First-principles data

crystal  symmetry  case  observed  method  volume [Å³ per atom]
SnSiWO6  R3  -  -  rev-vdW-DF2  13.1
Ca2In2O5  Ima2  -  -  r²SCAN  14.2
monoclinic VTe4  C2/c  -  -  rev-vdW-DF2  28.3
tetragonal tin tetrafluoride  I4/mmm  at 2 GPa  SnF4 (I4/mmm) at ambient pressure: volume 13.01 Å³/atom (diffraction)  PBE+D3(BJ)  13.0
Zn5SeTe4  Imm2  +0.75% biaxial strain in the (001) plane  -  Stillinger-Weber (force field)  27.4
orthorhombic Ge4Si  Imma  -1.5% biaxial strain in the (010) plane  -  Tersoff (force field)  21.6
tetragonal rubidium tetrachloroplatinate  P4/mmm  -  -  r²SCAN  32.4
hexagonal carbon dioxide  P6_222  -  CO2 (Pa-3): volume 14.82 Å³/atom (150 K, diffraction)  PBEsol  8.1